Task: estimate the LDA result for Sn₅Ge₃ (space group #8) (+3% [010] uniaxial strain, lateral dimensions fixed).
Answer: calculated electronic band gap 0.00 eV

Q: What does PBE+D3(BJ) give for 4H-stannic sulfide?
A: The ΔH_f is -0.53 eV/atom.
When SnS2 (P-3m1) is measured, the formation enthalpy is -167.4 kJ/mol, or -0.5783 eV/atom (298 K).

Task: estimate the GGA-PBEsol result for Ca2CuO2Cl2 (space group I4/mmm) (+1.2% biaxial strain in the (001) plane).
Answer: cell volume per atom 15.8 Å3/atom
Measurements on unstrained Ca2CuO2Cl2 (I4/mmm) find a volume of 15.99 Å³/atom (diffraction).

Q: What does GGA-PBE give for CdPbO₂ (space group #99) (at 1.5 gigapascals)?
A: The calculated electronic band gap is 1.48 eV.

Task: estimate the GGA-PBE result for LaYGa₂O₆ (space group #155) (at 5 gigapascals).
Answer: relative volume change -2.819 %

Task: estimate the r²SCAN+rVV10 result for AsNbS₄ (space group #187).
Answer: near-Fermi-level density of states (DOS, window half-width ≈ 0.2 eV) 0.635 states/eV per atom

Task: estimate the GFN1-xTB (tight binding) result for NbWMo2S8 (space group Cm) (+1.2% uniaxial strain along [010]).
Answer: elastic strain energy 1.070 meV/atom and uniaxial stress (tension positive) 1.682 GPa

Task: estimate the WC result for CdCuO₂ (space group #160) (+1% [0001] uniaxial strain, lateral dimensions fixed).
Answer: near-Fermi-level density of states (DOS, window half-width ≈ 0.2 eV) 0.755 states/eV per atom, mean Fermi velocity ⟨v_F⟩ 2.059 10⁵ m/s, largest atomic spin magnetic moment 0.000 Bohr magnetons, elastic strain energy 0.753 meV/atom and uniaxial stress (tension positive) 1.860 GPa

Q: What does r²SCAN give for KScZr2O6 (space group Amm2) (at 16 GPa)?
A: The calculated electronic band gap is 4.10 eV.

Task: estimate the HSE result for a 2D sheet of GaBCO.
Answer: calculated E_g^dir 2.761 eV

Task: estimate the PET-MAD-S 1.6 (machine-learned potential) result for Y-123 (YBa₂Cu₃O₇) ((001) plane strained biaxially by -0.5%).
Answer: elastic strain energy 0.670 meV/atom and average in-plane stress (tensile positive) -1.632 GPa

Task: estimate the LDA result for TiMoTe₄ (space group #11) ((001) plane strained biaxially by -1.5%).
Answer: near-Fermi-level density of states (DOS, window half-width ≈ 0.4 eV) 0.463 states/eV per atom, elastic strain energy 5.030 meV/atom and average in-plane stress (tensile positive) -2.065 GPa